Calculated properties

Task: estimate the rev-vdW-DF2 result for Cd1 Cu2 O4 Pb1 (P4mm, #99).
Answer: DOS within ~0.2 eV of EF 0.285 states/eV per atom

Task: estimate the DFT (PBE) result for Hf1 O6 Ru1 Sr2 (P4/mmm, #123) (biaxially strained by -0.8% in the (100) plane) (remark: doubtful).
Answer: net magnetic moment μ 0.20 μB/atom

Task: estimate the PBE+D3 result for MgZn2O3 (P63mc) (at 3 GPa).
Answer: calculated band gap 1.48 eV
When MgZn2O3 (alloy, P63mc) is measured, the band gap is 3.99 eV (film, optical transmission).

Q: What does EAM (force field) give for Au1 Cu6 (R-3m, #166) (-1.5% uniaxial strain parallel to [0001])?
A: The cell volume per atom is 12.8 Å^3/atom.

Task: estimate the MACE-MPA-0 (machine-learned potential) result for Ag4 O4 Pb1 Sr1 (C2, #5) (biaxially strained by +3% in the (010) plane).
Answer: cell volume per atom 19.4 Å^3/atom

Q: What does DFT (PBEsol) give for RbK5Cl6 (C2/m)?
A: The harmonic average of the effective mass of holes over crystal directions is 1.587 mₑ.

Task: estimate the AM05 result for O6 Pb2 Sn1 Zr1 (P4/mmm, #123).
Answer: cell volume per atom 13.9 Å^3/atom

Q: What does DFT (LDA) give for Ge2 O8 Si1 Sn1 (Imm2, #44)?
A: The harmonic average of the effective mass of holes over crystal directions is 1.282 mₑ.

Q: What does DFT (PBEsol) give for B2 Ga3 In1 P6 (P-4m2, #115)?
A: The formation energy from the elements is -0.15 eV atom⁻¹.

Task: estimate the MACE-MPA-0 (machine-learned potential) result for C1 Nb1 Si1 Ti1 (P4/mmm, #123).
Answer: lowest optical phonon frequency at Γ (imaginary shown as negative) 51.06 cm⁻¹

Q: What does PET-MAD-S 1.6 (machine-learned potential) give for zinc blende aluminum phosphide?
A: The incompressibility is 80 GPa.
When it is measured, the bulk modulus is 95 GPa.

Task: estimate the PBE+D3(BJ) result for Ag2 Cl1 F1 (P4/mmm, #123).
Answer: formation energy from the elements -0.68 eV atom⁻¹

Q: What does DFT (r2SCAN) give for Heusler Co2MnGa (Fm-3m, #225)?
A: The Debye characteristic temperature from elastic data is 499.8 K.
In the lab, it shows a Debye temperature of 360 K (L21 full Heusler, single crystal, calorimetric, specific heat).

Q: What does DFT (PBEsol) give for Cd1 O6 Si2 Sn1 (C2/c, #15) (biaxially strained by -1.2% in the (001) plane)?
A: The harmonic average of the effective mass of holes over crystal directions is 1.226 mₑ, the elastic strain energy is 2.350 meV per atom and the average in-plane stress (σxx + σyy)/2 (tensile > 0) is -2.202 GPa.

Q: What does DFT (PBEsol) give for CuGaAl (Fmmm) (+3% biaxial strain in the (001) plane, other dimensions held)?
A: The nearest-neighbor distance averaged over all atoms is 2.580 Å, the smallest first-neighbour distance of gallium is 2.641 Å and the longest Ga bond length in the first coordination shell is 3.267 Å.

Q: What does DFT (PBE) give for S3 Ti1 Y1 (Pm-3m, #221) (remark: doubtful: it includes the strain energy of another functional's geometry)?
A: The formation energy from the elements is -1.27 eV atom⁻¹.

Task: estimate the PBEsol0 result for Cd1 S4 Zn3 (P3m1, #156) ([0001] axis strained by +2.4%, remaining dimensions unchanged).
Answer: calculated Eg (direct) 3.011 eV
In experiments on Cd0.25Zn0.75S (alloy, P63mc), the band gap is 3.2 eV (film, optical absorption).

Q: What does DFT (PBE) give for Cd1 Hg1 S1 Te1 (P2, #3) (biaxially strained by -1.5% in the (100) plane)?
A: The conduction-band effective mass is 0.19 mₑ.

Task: estimate the PBE0@PBE result for Ga1 In2 P3 (Imm2, #44) (sheared by +4.5% between the [010] and [001] axes).
Answer: calculated Eg (direct) 2.100 eV

Task: estimate the revPBE result for rhombohedral BiFeO3 (R3c) (remark: not the ground state).
Answer: max. atomic spin moment ms 4.007 Bohr magnetons
When it is measured, the ordered moment is 3.8 μB (for Fe, approximate).

Q: What does DFT (PBEsol) give for iron (Fe) (Fm-3m, #225) (AFM, alternating (001) planes)?
A: The DOS within ~0.4 eV of EF is 1.317 states/eV per atom and the E − EFM (reference started ferromagnetic) is -33.89 meV per Fe atom.

Q: What does PET-MAD-S 1.6 (machine-learned potential) give for ScTiN2 (Pmmn) (-2% uniaxial strain along [010])?
A: The elastic strain energy is 6.746 meV per atom and the uniaxial stress (+ tensile, − compressive) is -10.54 GPa.

Task: estimate the MACE-MPA-0 (machine-learned potential) result for Ca1 Eu1 Mn4 P4 (P2/m, #10) (biaxially strained by +0.8% in the (001) plane).
Answer: cell volume per atom 17.2 Å^3/atom

Q: What does DFT (LDA) give for LaIn3 (Pm-3m)?
A: The cell volume per atom is 25.2 Å^3/atom.

Task: estimate the DFT (r2SCAN) result for C2 N3 Nb3 Ta2 (Amm2, #38) (biaxially strained by +3.6% in the (001) plane).
Answer: longest N bond length in the first coordination shell 2.312 Å and out-of-plane strain ε⊥ for the (001) orientation -1.980 %

Q: What does DFT (PBE) give for Mo1 N2 W1 (P3m1, #156) (under biaxial strain of +2.4% in the (0001) plane, other dimensions fixed)?
A: The nearest-neighbor distance averaged over all atoms is 2.014 Å, the smallest first-neighbour distance of molybdenum is 2.004 Å and the longest Mo bond length in the first coordination shell is 2.085 Å.

Task: estimate the r2SCAN+D3(BJ) result for Ga1 In1 S2 (P63mc, #186) (biaxially strained by -1.5% in the (0001) plane).
Answer: harmonic average of the effective mass of holes over crystal directions 0.432 mₑ, elastic strain energy 4.428 meV per atom and average in-plane stress (σxx + σyy)/2 (tensile > 0) -1.928 GPa

Task: estimate the PET-OMat-S (machine-learned potential) result for Ge2 S1 Se1 (R-3m, #166).
Answer: cell volume per atom 21.4 Å^3/atom

Q: What does MACE-MPA-0 (machine-learned potential) give for Al6 Cu1 Pt2 (I4/mmm, #139) (remark: without LO-TO splitting)?
A: The top zone-centre optical mode is 297 cm⁻¹.

Q: What does MACE-MPA-0 (machine-learned potential) give for Re1 Ru9 (P-6m2, #187) (biaxially strained by -1% in the (0001) plane)?
A: The elastic strain energy is 6.768 meV per atom and the average in-plane stress (σxx + σyy)/2 (tensile > 0) is -7.964 GPa.

Q: What does DFT (PBEsol) give for As3 Cd6 P1 (R-3m, #166)?
A: The formation energy from the elements is 0.13 eV atom⁻¹.

Q: What does DFT (r2SCAN) give for cubic GeTe (Fm-3m)?
A: The cell volume per atom is 26.7 Å^3/atom.
Experiment gives it a volume of 26.81 Å³/atom (diffraction).